Q: What does PBEsol give for the (1 1 0) tetragonal Sc₄WRu₅ surface (P4/mmm) (8.9 Å slab)?
A: The surface formation energy is 2.26 J/m^2.

Task: estimate the PBEsol result for La3PS2 (C2/m).
Answer: volume 25.2 Å3/atom

Task: estimate the r²SCAN result for orthorhombic NaLiRu₂O₄ (Fdd2).
Answer: volume 9.3 Å3/atom

Q: What does vdW-DF3-opt1 give for the (1 0 1) tetragonal V₅Ir₄Pt surface (P4/mmm) (10.7 Å slab)?
A: The work function is 4.58 eV.

Q: What does HSE06 give for Ag substituting for Mg in MgF2 (Pbcn) (1 in 8)?
A: The unit-cell parameter a is 4.628 angstrom, the lattice parameter b is 5.612 angstrom, the c is 5.195 angstrom, the ⟨d_NN⟩ (dopant site, 6-fold coordination) is 2.183 angstrom and the lattice volume change on a per-atom basis is 4.256 %.

Q: What does r²SCAN give for tetragonal ZrBi (P4/nmm)?
A: The formation energy from the elements is -0.43 eV/atom.

Task: estimate the PBEsol result for tetragonal Be₂Pr₂GeO₇ (P4̄2₁m) (remark: not the ground state).
Answer: unit-cell parameter a 7.540 angstrom, c 4.893 angstrom, ρ_calc 5.784 g/cm3, mean distance to the closest neighbouring atom 1.763 angstrom and closest atom–atom distance 1.573 angstrom
Measurements on Be2Pr2GeO7 (P-421m) find a = 7.611, c = 4.919 Å (diffraction).

Task: estimate the r²SCAN result for tetragonal Ta₃Ni₂ (I4/mmm).
Answer: unit-cell parameter a 3.154 angstrom, c 15.13 angstrom, ρ_calc 14.56 g/cm3, mean distance to the closest neighbouring atom 2.641 angstrom and closest atom–atom distance 2.583 angstrom

Task: estimate the r²SCAN result for a neutral missing Pt atom (site 3 of 4) in trigonal Pt₄S₂Se₅Te (P3m1) (36 atoms/cell).
Answer: near-Fermi-level density of states (DOS, window half-width ≈ 0.4 eV) 0.315 states/eV per atom

Q: What does r²SCAN give for the (1 0 0) orthorhombic ZrTi₂SiO₈ surface (Cmmm) (9.5 Å slab)?
A: The theoretical band-gap energy is 1.84 eV.

Q: What does PBEsol give for tetragonal Ti₅ZnSb₂ (I4/mcm)?
A: The near-Fermi-level density of states (DOS, window half-width ≈ 0.4 eV) is 1.018 states/eV per atom.

Task: estimate the r²SCAN result for monoclinic ScBi₂SeS₃Cl (Cm) (remark: doubtful: it includes the strain energy of another functional's geometry).
Answer: formation energy from the elements -1.10 eV/atom

Task: estimate the HISS result for triclinic Sc₁₀FeRu (P1̄).
Answer: theoretical band-gap energy 0.00 eV

Task: estimate the r²SCAN result for Zn substituting for Mn (10-fold site) in MnRhBi3 (C2/m) (1 in 6).
Answer: near-Fermi-level density of states (DOS, window half-width ≈ 0.4 eV) 0.438 states/eV per atom, spin polarization ratio near the Fermi energy 0.24 %, net spin magnetic moment per cell 20.63 μ_B and highest spin moment of any atom 4.337 μ_B

Q: What does HSE03+SOC give for the (112̄0) rhombohedral GaAl₃PSb₃ surface (R3m) (4.2 Å slab)?
A: The theoretical minimum direct band gap is 2.139 eV.

Task: estimate the r²SCAN result for tetragonal CsRbSe (P4/nmm).
Answer: bulk modulus B 14 GPa

Q: What does r²SCAN give for tetragonal Mn₁₀B₄GaGe (I422)?
A: The formation energy from the elements is -0.25 eV/atom.

Task: estimate the optB88-vdW result for monoclinic barium diselenide (BaSe₂) (C2/c).
Answer: formation energy from the elements -1.48 eV/atom

Q: What does r²SCAN give for a Mn-for-Co substitution (site 1 of 7) in trigonal Ru₅Co₇ (P3m1) (Mn doping level: 14.3%)?
A: The near-Fermi-level density of states (DOS, window half-width ≈ 0.4 eV) is 0.945 states/eV per atom, the spin polarization ratio near the Fermi energy is -24.24 %, the net spin magnetic moment per cell is 13.39 μ_B and the highest spin moment of any atom is 3.548 μ_B.

Task: estimate the PET-OMat-S (machine-learned potential) result for rhombohedral Y₂Ni₂Se (R3̄m).
Answer: VRH shear modulus G 29.30 GPa, Young's modulus (Voigt–Reuss–Hill average) 78.33 GPa, elastic constant C11 122.0 GPa, elastic constant C12 74.73 GPa, elastic constant C13 52.81 GPa and elastic constant C33 117.5 GPa

Q: What does r²SCAN give for a neutral missing Ni atom (site 4 of 4) in triclinic NiTeO₂ (P1) (32 atoms/cell)?
A: The net spin magnetic moment per cell is 2 μ_B and the highest spin moment of any atom is 1.427 μ_B.

Task: estimate the PBEsol result for Sb substituting for Te in K2PtTe2 (C2/m) (1 in 14).
Answer: theoretical electronic gap between occupied and empty levels 0.204 eV

Q: What does PBEsol give for trigonal barium cuprate (BaCuO₂) (P3₁21)?
A: The elastic constant C33 is 123.1 GPa, the elastic constant C44 is 34.22 GPa, the Voigt-Reuss-Hill Poisson ratio ν_VRH is 0.340, the polycrystalline P-wave velocity is 4.514 km s⁻¹, the isotropic aggregate V_S is 2.220 km s⁻¹ and the Θ_D (elastic) is 295.5 K.

Task: estimate the HSE06 result for the (1 0 0) tetragonal MnPdNiGa surface (I4̄m2) (5.7 Å slab).
Answer: work function 4.21 eV